{"compound": "perovskite KMgF3", "space_group": "Pm-3m", "system": "at 3 GPa", "method": "DFT-PBEsol", "average volume per atom [Å3/atom]": 12.2, "experiment": "KMgF3 (Pm-3m) at ambient pressure: volume = 12.67 Å³/atom (diffraction)"}
{"compound": "TiPdGe (titanium palladium germanide)", "space_group": "F-43m", "method": "PET-OMAD-S (machine-learned potential)", "average volume per atom [Å3/atom]": 17.0, "experiment": "TiPdGe (P-62m): volume = 15.52 Å³/atom (293 K, diffraction)"}
{"compound": "B₂NP", "space_group": "P3m1", "method": "DFT-PBEsol", "average volume per atom [Å3/atom]": 8.7}
{"compound": "Ta3NbC4", "space_group": "P4/mmm", "method": "DFT-PBE", "average volume per atom [Å3/atom]": 11.2}